orthorhombic ordered Hf0.75Zr0.25O2 (space group Pmm2), +3% biaxial strain in the (010) plane, other dimensions held; r²SCAN+rVV10 (remark: doubtful); harmonic mean of the directional hole effective masses: 1.359 m_e
tetragonal TiZrPb2O6 (space group P4mm); DFT (LDA); lattice parameter a: 3.967 Å; c lattice constant: 8.290 Å; D_calc: 8.268 g/cm³; average distance from each atom to its closest neighbor: 2.057 Å; shortest bond length from Zr to its first coordination sphere: 1.974 Å; longest center-to-vertex distance in the Zr coordination polyhedron: 2.035 Å
monoclinic Y2LiNaS4 (space group Cm); DFT-PBEsol; theoretical smallest valence-to-conduction band gap at the same k-point: 1.718 eV
Mg4GeSiO8 (space group F-43m); MACE-MPA-0+D3(BJ) (machine-learned potential); bulk modulus: 164 GPa
monoclinic SbB7N8 (space group Cm), -0.75% uniaxial strain along [010]; GFN1-xTB (tight binding); ΔE vs. the undeformed cell: 1.307 meV/atom; axial stress under uniaxial loading (tensile positive): -5.080 GPa
BaSrZr2O6 (space group Cmcm), +0.8% biaxial strain in the (001) plane; HSE06@PBE; theoretical smallest valence-to-conduction band gap at the same k-point: 5.286 eV
wurtzite CdTe, at 1 GPa; WC (remark: without LO-TO splitting); highest-frequency Γ mode without LO–TO splitting: 160 cm-1 [experiment: CdTe (F-43m) at ambient pressure: highest zone-centre phonon = 141 cm⁻¹ (Raman scattering)]
CuAu-ordered Ga2AsP (space group P-4m2), +3% biaxial strain in the (001) plane; DFT-PBEsol; ΔE vs. the undeformed cell: 14.25 meV/atom; mean biaxial stress (tension positive): 3.386 GPa
tetragonal Zr2Pb3S7 (space group I4/mmm); DFT-PBE; mean atomic volume: 25.6 Å3/atom
monoclinic Ti3WO8 (space group Cm), -2.4% biaxial strain in the (001) plane; MACE-MPA-0 (machine-learned potential); ΔE vs. the undeformed cell: 8.791 meV/atom; mean biaxial stress (tension positive): -4.761 GPa
B2 RhMn, +2% biaxial strain in the (001) plane; DFT-r2SCAN; density of states within about 0.2 eV of the Fermi energy: 0.907 states/eV per atom; spin polarization P close to the Fermi level: 63.27 %; largest on-site spin moment: 3.707 μB; ΔE vs. the undeformed cell: 8.886 meV/atom; mean biaxial stress (tension positive): 4.602 GPa [experiment: unstrained RhMn (tetragonal CuAu (L1_0) type, P4/mmm): ordered moment = 2.3 μB (for Mn, 77 K, neutron diffraction)]
rhombohedral graphite (C) (space group R-3m), started as C2/m; DFT (LDA); bulk modulus: 171 GPa [experiment: C (diamond): bulk modulus = 443 GPa (isothermal)]
tetragonal GeSb2Se4 (space group I-4m2), at 6 GPa; DFT-PBE; mean atomic volume: 24.3 Å3/atom
Ga4TeSeS2, 2D form; DFT (LDA) (remark: doubtful); VBM depth below vacuum: 5.45 eV
L21 InAg2La; vdW-DF-C09; density of states within about 0.2 eV of the Fermi energy: 0.393 states/eV per atom; average electron speed at the Fermi level: 6.110 10⁵ m/s
cubic TiSrO3 (space group Pm-3m), +4.5% biaxial strain in the (001) plane; r²SCAN+D3(BJ) (remark: without LO-TO splitting); highest-frequency Γ mode without LO–TO splitting: 536 cm-1 [experiment: unstrained TiSrO3 (cubic perovskite, Pm-3m): highest zone-centre phonon = 546.1 cm⁻¹ (single crystal, 300 K, FTIR reflectivity)]
trigonal SnCe2O6 (space group P-3m1); BLYP+U; electron effective mass: 2.11 m_e
fcc Ni; DFT-PBE; elastic constant C12: 158.7 GPa; elastic constant C44: 132.1 GPa; largest on-site spin moment: 0.714 μB; Poisson's ratio (Voigt–Reuss–Hill average): 0.290; longitudinal acoustic velocity (polycrystalline average): 6.069 km s⁻¹; transverse acoustic velocity vT in polycrystalline form: 3.298 km s⁻¹ [experiment: C12 = 147.3 GPa (cubic, single crystal, 298 K), C44 = 124 GPa (fcc, single crystal), ordered moment = 0.6 μB (for Ni, reduced to saturation at 0 K), Poisson's ratio = 0.31 (fcc), longitudinal speed of sound = 5700 m/s (293 K), transverse speed of sound = 3.017 km/s (fcc, polycrystal)]
cubic Pd2RhFe (space group Fm-3m); rSCAN; theoretical E_gap: 0.00 eV
tetragonal Sn2TiZrBa4O12 (space group I4/mmm), -1% biaxial strain in the (100) plane; DFT-PBEsol; ΔE vs. the undeformed cell: 3.189 meV/atom; mean biaxial stress (tension positive): -3.451 GPa
tetragonal Ti2SrBaO6 (space group P4/mmm), +1.5% biaxial strain in the (100) plane, other dimensions held; DFT-PBEsol; theoretical smallest valence-to-conduction band gap at the same k-point: 1.968 eV [experiment: Ti2SrBaO6 (alloy, Pm-3m): smallest direct gap = 3.96 eV (film, optical transmittance)]
trigonal GaInNSb (space group P3m1); revTPSS; density of states within about 0.2 eV of the Fermi energy: 0.195 states/eV per atom
orthorhombic AlGaNP (space group Pmm2), -2% biaxial strain in the (001) plane; DFT (LDA) (remark: doubtful); density of states within about 0.2 eV of the Fermi energy: 0.076 states/eV per atom
orthorhombic SrH2, -2.4% biaxial strain in the (001) plane; RPBE; electron effective mass: 0.60 m_e